Calculated properties

Cs2HfO3 (Cmcm, orthorhombic) by r2SCAN+rVV10 → theoretical band gap 4.53 eV
HgSO4 (Pmn21, orthorhombic) by hybrid DFT (HSE06) → theoretical band gap 3.22 eV; vs expt.: band gap 4.13 eV (298 K, UV-Vis-NIR transmittance)
Cs2SnGeF6 (Pm, monoclinic) by rev-vdW-DF2 → theoretical band gap 3.22 eV
Rb2MgCrF6 (P4/mmm, tetragonal) by hybrid DFT (HSE06) → theoretical band gap 2.99 eV